Simulation summary

PBE0@PBE predicts that the (001) surface plane of carobbiite (KF) (d_slab = 10.8 Å) has a theoretical min. direct gap of 7.771 eV. In the lab, bulk KF (rock-salt, Fm-3m) shows a band gap of 11.0 eV (approximate).
HSE03 gives the (10-10) surface of wurtzite InP [P63mc] (3.6 Å film) a theoretical min. direct gap of 2.264 eV. Experimentally, InP (P63mc) has a band gap of 1.42 eV (nanostructure, 300 K, photoluminescence).